crystal	space group	case	measured	functional	remark	result
Ta2NbP3	-	(10-10) film, about 10 Å thick ({11-20} on the underlying hexagonal axes)	-	DFT-PBEsol	-	density of states within about 0.2 eV of the Fermi level 0.494 states/eV per atom
CGa$_{2}$Ta$_{4}$	Pbam	-	-	DFT-PBEsol	-	lowest optical phonon at the zone centre (negative if imaginary) 74.00 cm⁻¹
S$_{7}$SeTa$_{3}$W	Cm	Cl at the S position (Cl$_{S}$) (site 2 of 7), substitution level 1/21	-	DFT (LDA)	-	density of states within about 0.4 eV of the Fermi level 0.482 states/eV per atom
Ca$_{2}$N$_{3}$Nb	C2/c	(100) facet, thickness t = 9.2 Å	-	vdW-DF3-opt2	doubtful: it includes the strain energy of another functional's geometry	surface energy 1.4 J/m²
Al3PSb2	Pm	As substituting for Sb (site 4 of 4), 1 in 16	-	DFT-r2SCAN	-	lattice constant a 7.249 Å; lattice constant b 4.183 Å; lattice constant c 10.24 Å; mean distance from the doped site to its 4 nearest neighbours 2.507 Å; change in volume per atom -1.010 %
BaCoO$_{3}$	Cmcm	(100) facet, thickness t = 8.5 Å	-	r²SCAN+rVV10	-	density of states within about 0.2 eV of the Fermi level 0.179 states/eV per atom; spin polarisation near the Fermi level 47.39 %; largest spin moment on one atom 1.966 μB
Au$_{3}$BaBi$_{3}$	P6$_{3}$/m	(0001) facet, thickness t = 7.2 Å	-	DFT-r2SCAN	-	calculated smallest direct gap 0.670 eV
FeIrGa	P-62m	(10-10) surface, 10.3 Å film	-	optPBE-vdW	doubtful: it includes the strain energy of another functional's geometry	surface energy 1.8 J/m²
Hf$_{5}$Ir$_{3}$	P6$_{3}$/mcm	Zr at the Hf position (Zr$_{Hf}$) (8-fold site), substitution level 1/20	-	DFT-r2SCAN	-	density of states within about 0.4 eV of the Fermi level 0.821 states/eV per atom
P$_{3}$S$_{6}$Sb	Pmc2$_{1}$	-	-	TM	doubtful: it includes the strain energy of another functional's geometry	formation energy -0.1 eV per atom
Ru$_{3}$ScTi$_{2}$	P4/mmm	neutral missing Ru atom (v$_{Ru}$) (next to 6 Ru and 8 Ti), 54-atom simulation cell, with respect to the elemental phases	-	DFT-HSE06	doubtful: it includes the strain energy of another functional's geometry	formation energy 3.6 eV
HgRbSbSe$_{3}$	P2$_{1}$/c	In at the Hg position (In$_{Hg}$), substitution level 1/4	-	DFT-HSE06	-	calculated gap between filled and empty levels 0.000 eV
CoMnS$_{3}$	P2$_{1}$/m	-	-	DFT-PBEsol	-	lowest optical phonon at the zone centre (negative if imaginary) 126.0 cm⁻¹
GaY$_4$AsS$_2$	P2/m	neutral gallium antisite on the sulfur site (GaS) (site 1 of 2), 32-site supercell, all Δμ = 0 relative to the elemental phases	-	DFT (LDA)	doubtful: it includes the strain energy of another functional's geometry	formation energy 3.7 eV
β-HgS	F-43m	Mn substituting for Hg, 1 in 16	-	BEEF-vdW	-	substitution energy -1.3 eV
IrNb	Pnma	-	IrNb (P4/mmm): volume 15.67 Å³/atom (diffraction)	DFT-PBEsol	-	volume 16 Å³ per atom
L12 Ni3Sn	Pm-3m	Nb substituting for Sn, 1 in 8	-	PET-OMat-S (machine-learned potential)	-	substitution energy -0.4 eV
AgAlS$_{2}$	P3m1	-	AgAlS2 (chalcopyrite, I-42d): refractive index 2.3	DFT-PBEsol	-	onset of strong absorption (10 per μm) 2.704 eV; reflectance at 589 nm 29.20 %; refractive index at 589 nm 3.348; extinction coefficient at 589 nm 0.111; refractive index at 193 nm 2.516; extinction coefficient at 193 nm 2.106
InGa2Al2Sb5	Cm	(010) surface, 4.4 Å film	-	DFT-HSE06	-	electron affinity 3.6 eV
Cu$_{4}$Hf$_{2}$Ni$_{3}$	C2/m	-	-	r²SCAN+rVV10	-	formation energy -0.3 eV per atom
Ag$_{3}$Pt	Pm$\bar{3}$m	Fe at the Ag position (Fe$_{Ag}$), doped with 4.17% iron	-	DFT-PBEsol	-	density of states within about 0.4 eV of the Fermi level 0.373 states/eV per atom; spin polarisation near the Fermi level -19.46 %; net spin moment of the cell 4.029 μB; largest spin moment on one atom 3.333 μB
CuGe$_{2}$La$_{2}$Pd	P$\bar{6}$m2	-	-	DFT-r2SCAN	-	lattice constant a 4.313 Å; lattice constant c 8.451 Å; density 7.234 g/cm³; mean distance to the nearest neighbour 2.747 Å; shortest distance between two atoms 2.490 Å
C$_{3}$HfTi$_{5}$	C2/m	neutral missing C atom (v$_{C}$) (site 2 of 4), 36-atom simulation cell, with respect to the elemental phases	-	r²SCAN+SOC	doubtful: it includes the strain energy of another functional's geometry	formation energy 2.7 eV
Cd$_{2}$Hg$_{4}$MgTe$_{7}$	Cm	Se at the Te position (Se$_{Te}$) (next to 3 Cd and 1 Hg), substitution level 1/21	-	DFT-PBEsol	-	substitution energy -0.2 eV
HgMgSSe$_{3}$Zn$_{2}$	Cm	-	-	DFT-HSE06	-	formation energy -0.9 eV per atom
HfZr4C5	I4/mmm	-	-	DFT-PBEsol	-	calculated band gap 0.0 eV
O$_{9}$Pb$_{2}$SrTi$_{3}$	Pm	neutral missing Ti atom (v$_{Ti}$) (site 2 of 3), 30-atom simulation cell, with respect to the elemental phases	-	MS-B86bl	doubtful: it includes the strain energy of another functional's geometry	formation energy 11.7 eV
N$_{4}$Sc$_{3}$Ti	Cmmm	H at the N position (H$_{N}$) (next to 5 Sc and 1 Ti), substitution level 1/16	-	AM05	-	density of states within about 0.4 eV of the Fermi level 0.237 states/eV per atom
Ca$_{3}$InNi$_{8}$	R3m	-	-	SevenNet-0 (machine-learned potential)	-	bulk modulus 111 GPa
NbS$_{2}$Te$_{2}$W	-	2D sheet	-	DFT-HSE06	doubtful	work function 5.1 eV
Co$_{3}$Fe$_{2}$MnNi$_{4}$	Pmm2	-	-	DFT (LDA)	doubtful	net magnetic moment 0.9 μB per atom
AgMgPdSr	R3m	(11$\bar{2}$0) facet, thickness t = 9.2 Å	-	DFT-PBEsol	doubtful	density of states within about 0.2 eV of the Fermi level 0.464 states/eV per atom